- La$_{2}$MgZrO$_{6}$ (P2$_{1}$/c): r²SCAN, of the electrons alone, at long wavelengths n$_{max}$ − n$_{min}$ 0.045, optical refractive index 2.096
- LiSrLa$_{3}$ZnSb$_{2}$O$_{12}$ (R3), (01$\bar{1}$2) face: DFT-r2SCAN surface energy 1.11 J/m2
- Zn$_{7}$Sb$_{16}$TeF$_{64}$ (C2/m): rev-vdW-DF2 density ρ 4.66 g/cm^3, energy relative to competing phases 48 meV atom⁻¹
- Cr$_{19}$O$_{48}$ (P$\bar{1}$): r²SCAN+U enthalpy of formation -1.73 eV per atom
- CdIr$_{2}$Se$_{4}$ (Fd$\bar{3}$m): DFT-r2SCAN V/N 22.0 Å3/atom
- HoCuZn$_{2}$O$_{4}$ (P$\bar{3}$m1): DFT-HSE06 (remark: 4f levels left out) theoretical direct band gap 3.55 eV
- La$_{2}$AgSbO$_{6}$ (P2$_{1}$/c), (011) face: DFT-r2SCAN (remark: may be polar) surface energy 1.11 J/m2
- Cd$_{6}$Zn(SH)S$_{6}$Cl (Pm): r²SCAN+rVV10 enthalpy of formation -0.79 eV per atom
- Al2S3 (R32): vdW-DF3-opt2 theoretical direct band gap 2.04 eV [experimental value: Al2S3 (P61): band gap = 4.1 eV]
- normal spinel Mg$_{2}$TiO$_{4}$: DD-r²SCANH difference between the lowest direct and fundamental band gaps (E$_{dir}$ − E$_{g}$) in DD-r2SCANH 0.00 eV
- Sc$_{2}$MgCu$_{2}$ (P4/mbm), (210) face: DFT-r2SCAN surface energy 1.43 J/m2
- Li2ZnMo2O8 (P1): r²SCAN+U density ρ 3.38 g/cm^3, energy relative to competing phases 40 meV atom⁻¹
- BaTi(PO4)2 (C2/m): the study of doping limits (r²SCAN+rVV10, against HSE06's band edges) Fermi-level limit for hole doping, measured upward from the top of the valence band 0.77 eV
- CsLu$_{2}$CuTeSe$_{3}$ (Cmcm): an optimally tuned hybrid (PBE-based) tuned fraction of short-range exact exchange 36.2 %, quadratic spread of the Wannier function used to tune the functional 2.69 Å²
- CaPb2ZnTe2O12 (P-3): r²SCAN+rVV10 V/N 12.8 Å3/atom
- Ca$_{3}$P$_{2}$ (Ia$\bar{3}$): DFT-r2SCAN V/N 30.1 Å3/atom
- RbCdBrCl$_{2}$ (P4/mbm), (201) face: r²SCAN+rVV10 surface energy 0.34 J/m2
- MgGa2S4 (Pnma): r²SCAN+rVV10 theoretical VBM–CBM gap 2.28 eV
- Y$_{6}$MoSb$_{2}$ (P$\bar{6}$2m): DFT-r2SCAN enthalpy of formation -0.62 eV per atom
- NaGdI$_{4}$ (P2/m), pH: 7: a Pourbaix diagram (r²SCAN, with tabulated energies of ions and oxides) Pourbaix decomposition energy at pH 7 and 1.23 V 1.34 eV per atom, atomic fraction lost to dissolution or gas evolution at pH 7 and 1.23 V (excluding O and H) 100 %, V(O-containing solid products)/V(parent) at pH 7, E = 1.23 V 0.0
- ternary skutterudite Rh$_{2}$Ge$_{3}$Se$_{3}$, (10$\bar{1}$4) face: r²SCAN+rVV10 surface energy 1.24 J/m2
- Hf$_{5}$Ge$_{3}$B (P6$_{3}$/mcm), (11$\bar{2}$0) face: DFT-r2SCAN surface energy 1.95 J/m2
- Ti$_{8}$W$_{17}$Al$_{7}$ (Fm$\bar{3}$m): DFT-r2SCAN theoretical VBM–CBM gap 0.00 eV
- Y$_{2}$Si$_{2}$O$_{7}$ (Fd$\bar{3}$m): TASK theoretical offset of the lowest direct gap above the band gap from the TASK meta-GGA 0.09 eV
- Lu$_{6}$Sc$_{5}$SiO$_{17}$N (Cm), (001) face: DFT-r2SCAN (remark: may be polar) surface energy 1.96 J/m2
- Lu$_{2}$Ir$_{3}$Al$_{9}$ (Cmcm): DFT-r2SCAN current spin polarisation (positive for majority spin) 0.00 %, smallest principal plasma frequency 2.38 eV, largest plasma energy ħω_p along any direction 3.98 eV, electron mean free path–resistivity product λρ_0 21.8 10⁻¹⁶ Ω m², ρλ along the best axis 16.8 10⁻¹⁶ Ω m², resistivity–mean free path product along the least favorable axis 43.7 10⁻¹⁶ Ω m²
- MnB$_{31}$N$_{32}$ (P$\bar{4}$3m): DFT-r2SCAN (remark: the magnetic order is undecided) largest site-resolved magnetic moment 2.81 μ_B, μ$_{0M}$ 0.12 T, lowest energy among non-FM spin configurations, referenced to FM 0.0 meV per magnetic atom
- ScAl$_{3}$O$_{6}$ (R3): DFT-HSE06 theoretical direct band gap 7.28 eV, density ρ 4.01 g/cm^3, energy relative to competing phases 56 meV atom⁻¹
- GdZn$_{7}$TiV$_{15}$O$_{48}$ (P1): DFT-r2SCAN density ρ 4.52 g/cm^3, energy relative to competing phases 24 meV atom⁻¹, atomisation energy per atom 5.56 eV per atom
- Ni4FeO5 (I4/m): r²SCAN+U net magnetization 0.00 μB per atom
- Pd$_{3}$Cu$_{22}$Ag$_{2}$Au$_{9}$ (C2/m): DFT-r2SCAN theoretical VBM–CBM gap 0.00 eV
- Th$_{3}$Cu$_{3}$Sb$_{4}$ (I$\bar{4}$3d): DFT-r2SCAN bulk modulus B 97 GPa